At the r2SCAN level, EuS (space group Pm-3m) shows an atomic volume of 23.0 A^3/atom. In the lab, EuS (Fm-3m) shows a volume of 26.58 Å³/atom (diffraction).

At the r2SCAN+rVV10 level, hexagonal BeScNS (space group P63mc, hexagonal) shows a calculated density of 3.13 g/cc, an E_compound − E_competing phases of 135 meV atom⁻¹ and a cohesive energy of 5.68 eV per atom.

At the r2SCAN level, monoclinic CuFe2O2F4 (space group P21/c, monoclinic) shows a net spin moment of 0.00 μ_B/atom.

According to HSE06, trigonal Lu2O2S (space group P-3m1, trigonal) has an atomic volume of 15.5 A^3/atom.

According to an optimally tuned hybrid, trigonal CaSiN2 (space group P3121, trigonal) has a computed bandgap of 5.43 eV. In experiments on CaSiN2 (orthorhombic, Pbca), the optical gap is 4.16 eV (powder, diffuse reflection spectrum).

According to r2SCAN, tetragonal FeBe3 (space group I4/mmm, tetragonal) has a ΔHf of -0.15 eV per atom.

At the HSE06 level, tetragonal RbKCa2P2 (space group P4/nmm, tetragonal) shows a computed bandgap of 2.44 eV.

At the r2SCAN level, orthorhombic AgPbCuMn2Te4 (space group Cmc21, orthorhombic) shows a calculated density of 6.20 g/cc, an E_compound − E_competing phases of 88 meV atom⁻¹ and a cohesive energy of 3.11 eV per atom.